TiPdZn2 (space group Pmmn)
functional: r2SCAN meta-GGA
density: 8.188 g/cm³
mean distance to the nearest neighbour: 2.647 Å
lattice constant a: 4.389 Å
lattice constant b: 5.910 Å
lattice constant c: 4.458 Å
mean distance from the Zn site to its 12 nearest neighbours: 2.743 Å

GeGa$_2$O$_4$ (space group Ama2, No. 40)
functional: HSE06 hybrid DFT
calculated band gap: 4.7 eV

Si$_2$Ge$_3$C (space group Imm2, No. 44)
functional: HSE06 hybrid DFT
bulk modulus: 106 GPa

LaPd2Al3 (space group P6/mmm)
functional: r2SCAN meta-GGA
resistivity times mean free path, ρλ (along c): 15.65 10⁻¹⁶ Ω m²

W$_2$IrNi (space group Pmm2, No. 25), uniaxially strained by +3% along [100]
functional: r²SCAN+SOC
volume: 14 Å³/atom

wurtzite CdTe, [11-20]–[1-100] shear strain: +4.5%
functional: HSE06 hybrid DFT
remark: without LO-TO splitting
top optical phonon: 142 cm-1
experimental value: unstrained CdTe (F-43m): highest zone-centre phonon = 141 cm⁻¹ (Raman scattering)

W$_2$Ru (space group P4/mmm, No. 123), in the Ta$_2$Ru lattice
functional: r2SCAN meta-GGA
resistivity times mean free path, ρλ (along c): 13.97 10⁻¹⁶ Ω m²

Ag$_2$Ga$_2$S$_3$Te (space group P3m1, No. 156), in the In$_2$Ga$_2$S$_3$Te lattice
functional: rVV10
density of states within about 0.2 eV of the Fermi level: 0.511 states/eV per atom

In$_4$Bi$_3$SbS$_4$ (space group P1, No. 1)
functional: r²SCAN+rVV10
energy of mixing from InSbS and InBiS in the C2/m structure: -0.244 meV/atom

Ba$_3$Al$_4$O$_9$ (space group R-3m, No. 166)
functional: MACE-MPA-0+D3(BJ) (machine-learned potential)
volume: 12 Å³/atom

La2Y2TeSe3At4 (space group Cm)
functional: HSE06+D3(BJ)
energy of formation: -1.9 eV/atom

SrRhAl4Si2 (space group P4/mmm)
functional: PET-OMAD-S (machine-learned potential)
lowest optical phonon at the zone centre (negative if imaginary): 96.91 cm⁻¹